Within r2SCAN+D3(BJ), the (100) surface plane of orthorhombic lanthanum scandate (11.5 Å film) is found to have a calculated energy band gap of 4.04 eV. Measurements on bulk LaScO3 (Pnma) find a band gap of 6.0 eV (onset of optical conductivity).